hexagonal LiO (lithium peroxide) (P-62m), at a pressure of 6 GPa
functional: HSE06
calculated band gap: 4.1 eV
experiment: LiO (P63/mmc) at ambient pressure: optical gap 3.0 eV (powder, 295 K, UV/Vis diffuse reflectance)

trigonal TlCdRhCl<sub>6</sub> (thallium cadmium rhodium chloride) (P312), -0.5% biaxial strain parallel to (10-10)
functional: SCAN+rVV10
energy relative to the unstrained cell: 0.271 meV/atom
mean in-plane stress, positive in tension: -0.157 GPa

Pd2SO (Fmmm)
functional: PBEsol
longitudinal speed of sound in a polycrystal: 4.814 km/s
transverse speed of sound in a polycrystal: 1.792 km/s
elastic Debye temperature: 244.9 K

monoclinic AlSiTe<sub>3</sub> (C2/m), +0.5% biaxial strain parallel to (001)
functional: HSE06
calculated smallest direct gap: 1.804 eV

zinc-blende cadmium selenide (F-43m), -1% biaxial strain parallel to (110)
functional: LDA
remark: without LO-TO splitting
highest zone-center phonon frequency: 180 cm⁻¹
experiment: unstrained CdSe (zincblende, F-43m): zone-centre TO phonon 169 cm⁻¹ (300 K)

full-Heusler Fe<sub>2</sub>SnTi
functional: PBEsol
density of states within about 0.4 eV of the Fermi level: 0.516 states/eV per atom

trigonal MoSe<sub>3</sub>TeZr (P3m1)
functional: HSE06
calculated band gap: 0.0 eV

tetragonal BaSr<sub>3</sub>Pd intermetallic (I4mm)
functional: optB88-vdW
volume: 43 Å³ per atom